| compound | symmetry | case | experiment | method | remark | largest local spin magnetic moment μ_spin [μ_B] |
|---|---|---|---|---|---|---|
| Ni2O4Si | Fd-3m | biaxial ε_∥ = +1.6%, (110) plane | Ni2O4Si (Pnma): ordered moment 2.08 μB (for Ni, the larger of two sites' moments, at 2 K, by neutron diffraction, on a powder) | TASK | - | 1.688 |
| hexagonal InFeO3 | P63/mmc | at 12 GPa | - | HSE12s | not the ground state | 4.193 |
| AlFeLa2O6 | I4/m | biaxial ε_∥ = +1.5%, (001) plane | - | PBEsol+U | not the ground state | 4.258 |
| HI2Nd | P6_3/mmc | shear strain of +1.5% between the [11-20] and [0001] directions | - | r²SCANh | - | 2.717 |